Computed values

the zirconium nickel antimonide Zr3Ni3Sb4 (I-43d, no. 220) was studied in r2SCAN (remark: without LO-TO splitting), where its maximum zone-center phonon frequency (no LO-TO splitting) equals 273 cm⁻¹.

PbLa4Ti4O15 (P-3c1) was studied in PBEsol, of the electrons alone, at long wavelengths, where its n equals 2.557 and its double refraction equals 0.161.

Within r2SCAN+U, the (001) face of cesium vanadium oxide CsV3O8 (P2_1/m, no. 11) is found to have a surface energy of 0.19 J/m^2.

Within PBEsol, Mg4HfSn(CN2)2N4 (P2/m, no. 10) is found to have an atomic volume of 10.9 Å^3/atom.

Within r2SCAN, the potassium iron telluride KFe2Te2 (Cmmm, no. 65) (remark: the magnetic order is undecided) is found to have a magnetic moment of 0.00 μB per atom.

Within r2SCAN+U, BaNiO3 (Pnma) (no spin) is found to have a mass per unit volume of 6.12 g/cm^3.

Within r2SCAN+rVV10, AgHgInS3 (C2221) is found to have a calculated electronic band gap of 0.44 eV.

Within AMSET without the carriers' screening of phonons (r2SCAN's bands fitted to HSE06's, with spin-orbit coupling), orthorhombic Sb2Se3 (Pnma) (temperature: 600, bands: hse06, carriers: electrons, doping: 19) is found to have a Seebeck coefficient calculated with AMSET at 600 K and an electron concentration of 10¹⁹ cm⁻³ of -376 uV/K.

The (313) surface of Mn3Al4Ge2 (Fdd2) was studied in r2SCAN, where its surface energy equals 1.13 J/m^2.

Within Meep, on r2SCAN with the gap of HSE06, In3Ga3TeSe5Cl6 (P-1, no. 2) is found to have a wire grid polariser extinction ratio (ER) at 193 nm of 46.4 dB and a TM transmittance of the wire grid at 193 nm of 27 %.

The (10-14) face of ruthenium osmium silicide Ru3OsSi4 (R-3m, no. 166) was studied in r2SCAN, where its surface energy equals 1.92 J/m^2.

Within HSE06+D3, (NF3)(CF4) (P2_1/c, no. 14) is found to have a calculated min. direct gap of 9.40 eV, a mass per unit volume of 1.89 g/cm^3 and an energy relative to the most stable decomposition products of 0 meV atom⁻¹.

rhombohedral LaAlO3 (R-3c, no. 167) was studied in HSE06, where its atomic volume equals 10.8 Å^3/atom. As measured, LaAlO3 (R-3c) has a volume of 11.05 Å³/atom (diffraction).

Within r2SCAN, the lithium lanthanum aluminum sulfide Li2LaAlS4 (I-42m, no. 121) is found to have a shear modulus G of 31 GPa and a Young's modulus (Y) of 80 GPa.

the iron palladium phosphide FePdP6 (C2/m, no. 12) was studied in r2SCAN, where its atomic volume equals 15.4 Å^3/atom.

Within r2SCAN, CdSi7P2 (I-4m2, no. 119) is found to have a shear modulus G of 54 GPa and a Young's modulus (Y) of 135 GPa.